Simulation summary

osmium sesquisilicide (#60) by r2SCAN0 → average volume per atom 14 Å³ per atom; vs measured: volume 13.74 Å³/atom (diffraction)
Pb2MnO4 (#114) by LAK → average volume per atom 16 Å³ per atom; vs measured: volume 14.98 Å³/atom (diffraction)
SnP2S6 (#146) by r2SCAN0 → average volume per atom 24 Å³ per atom
layered cesium antimony iodide by BEEF-vdW → average volume per atom 51 Å³ per atom; vs measured: volume 45.73 Å³/atom (diffraction)
Heusler Ni2HfAl (#225) by HSE → average volume per atom 14 Å³ per atom
CeRhAs (#62) by rev-vdW-DF2 → average volume per atom 20 Å³ per atom; vs measured: volume 19.92 Å³/atom (diffraction)
CsCl-type LaAg by r²SCAN → average volume per atom 28 Å³ per atom; vs measured: volume 26.58 Å³/atom (diffraction)
Nb2SnC MAX phase (P63/mmc) by r²SCAN → average volume per atom 16 Å³ per atom
C15 YIr2 (Fd-3m) by HSEsol → average volume per atom 17 Å³ per atom; vs measured: volume 17.58 Å³/atom (diffraction)
RbInS2 (#15) by optB88-vdW → average volume per atom 30 Å³ per atom; vs measured: volume 29.33 Å³/atom (diffraction)
tetradymite-type Sb2Te2Se (R-3m) by revPBE+D3 → average volume per atom 29 Å³ per atom; vs measured: volume 30.32 Å³/atom (302 K, diffraction)
rhombohedral lithium niobate (#161) by vdW-DF3-opt2 → average volume per atom 11 Å³ per atom; vs measured: volume 10.55 Å³/atom (diffraction)
copper indium telluride (#122) by B3LYP → average volume per atom 32 Å³ per atom; vs measured: volume 29.33 Å³/atom (diffraction)
B-type samarium oxide by PBE+D3 → average volume per atom 15 Å³ per atom; vs measured: volume 14.97 Å³/atom (diffraction)
HfAu (P4/nmm) by optB88-vdW → average volume per atom 19 Å³ per atom
Cs2CuCl4 (Pnma) by B3LYP → average volume per atom 37 Å³ per atom; vs measured: volume 32.85 Å³/atom (diffraction)
chalcopyrite silver indium selenide (#122) by revPBE → average volume per atom 30 Å³ per atom; vs measured: volume 27.00 Å³/atom (diffraction)
marcasite-type osmium diantimonide by MS2 → average volume per atom 21 Å³ per atom; vs measured: volume 21.26 Å³/atom (diffraction)
CsDyCdSe3 (#63) by r2SCAN+rVV10 → average volume per atom 31 Å³ per atom; vs measured: volume 31.00 Å³/atom (153 K, diffraction)
NaInSe2 (#166) by r2SCAN0 → average volume per atom 24 Å³ per atom; vs measured: volume 23.79 Å³/atom (diffraction)
α-MoO3 (Pnma) by revPBE+D3 (remark: D3 may have made this false) → average volume per atom 13 Å³ per atom; vs measured: volume 12.69 Å³/atom (diffraction)
manganese orthosilicate olivine by r²SCAN → average volume per atom 12 Å³ per atom; vs measured: volume 11.62 Å³/atom (diffraction)
rock-salt EuS (Fm-3m) by PET-OMATPES (a learned potential that was trained on r2SCAN), at its own relaxed structure and not DFT's → average volume per atom 25 Å³ per atom; vs measured: volume 26.58 Å³/atom (diffraction)
uranium diarsenide (#129) by PBE+D3 → average volume per atom 20 Å³ per atom; vs measured: volume 21.15 Å³/atom (diffraction)